Calculated properties

| Formula | Space group | System | Theory | Remark | Mean atomic volume [Å³/atom] | measured |
|---|---|---|---|---|---|---|
| Pb$_{2}$HfO$_{4}$ | I4/mmm, tetragonal | at 12 GPa | DFT-HSE06 | - | 14 | - |
| Ta | Fd-3m, cubic | - | EAM (force field) | - | 19 | Ta (P-421m): volume = 18.44 Å³/atom (295 K, diffraction) |
| C$_{2}$H$_{7}$N$_{3}$O$_{2}$ | P-1, triclinic | at 1 GPa | r2SCAN+D4 | - | 7 | C2H7N3O2 (P-1) at ambient pressure: volume = 7.98 Å³/atom (293 K, diffraction) |
| C14H12F12I2N2 | P-1 | - | HSE06+D3(BJ) | - | 12 | volume = 12.08 Å³/atom (90 K, diffraction) |
| KGaOTe | Pmm2, orthorhombic | - | DFT-r2SCAN | - | 26 | - |
| Nb$_{2}$Ag | I4/mmm, tetragonal | - | vdW-DF3-opt1 | - | 17 | - |
| K$_{3}$LuH$_{2}$F$_{4}$ | C2/m, monoclinic | - | DFT-PBEsol | - | 19 | - |
| BaSCl | C2/m | - | DFT (LDA) | - | 27 | - |
| Ti$_{2}$SnPtS$_{8}$ | P3m1, trigonal | -2.4% (0001) biaxial strain | rev-vdW-DF2 | - | 20 | - |
| Zr$_{2}$MnPt$_{9}$ | P4/mmm, tetragonal | - | DFT-PBEsol | - | 16 | - |
| TaMoCo | I4mm | - | EAM (force field) | doubtful: it relaxed to a cell whose proportions differ from the given one's by over 8% | 15 | - |
| KNaNb$_{2}$O$_{6}$ | Amm2, orthorhombic | - | MS0 | - | 13 | - |